Calculated properties

According to DFT-LDA, hexagonal LaCl₃ (-2.4% biaxial strain in the (0001) plane) has a volume of 24.1 Å³/atom.
According to MACE-MPA-0+D3(BJ) (machine-learned potential), WSTe in R3m (R3m order with 55% unlike pairs) has an energy of formation of -0.44 eV/atom.
At the SevenNet-0 (machine-learned potential) level, RuNi in R-3m (+2% biaxial strain in the (0001) plane, other dimensions held) shows an energy relative to the unstrained cell of 18.32 meV/atom and a mean in-plane stress, positive in tension of 11.07 GPa.
Measurements on SnZnO3 (R3c) find a = 5.262, c = 14.003 Å (powder). According to DFT (PBEsol), LiNbO3-type SnZnO₃ in R3c has a lattice constant a of 5.286 Å, a lattice constant c of 14.03 Å, a density of 6.812 g/cm³, a mean distance to the nearest neighbour of 2.010 Å, a shortest distance from Sn to its first shell of neighbours of 2.051 Å and a longest distance from Sn to its first shell of neighbours of 2.113 Å.
At the HSEsol level, TiSi₂O₆ in C222 (on the lattice of GeSi2O6) shows a calculated band gap of 6.31 eV.
In the lab, ZrC (Fm-3m) shows a volume of 12.98 Å³/atom (298 K, diffraction). At the r2SCAN meta-GGA level, cubic ZrC shows a volume of 13.1 Å³/atom.
According to LAK, WP2 in C2/m (+1% biaxial strain in the (010) plane) has a density of states within about 0.2 eV of the Fermi level of 0.234 states/eV per atom.
At the MACE-MPA-0 (machine-learned potential) level, K3Re2OBr10 in I4/mmm shows an elastic constant C44 of 6.37 GPa.